{"formula": "wurtzite ZnS", "sg": "P63mc", "case": "-2.4% biaxial strain in the (0001) plane, other dimensions held", "experiment": "unstrained ZnS (F-43m): highest zone-centre phonon 277 cm⁻¹ (Raman scattering at room temperature)", "xc": "PBEsol", "remark": "without LO-TO splitting", "highest phonon wavenumber at q = 0 (without LO–TO splitting) [cm-1]": 357}
{"formula": "Ni2PdPt", "sg": "P4mm, No. 99", "xc": "PET-OMat-S (machine-learned potential)", "remark": "without LO-TO splitting", "highest phonon wavenumber at q = 0 (without LO–TO splitting) [cm-1]": 255}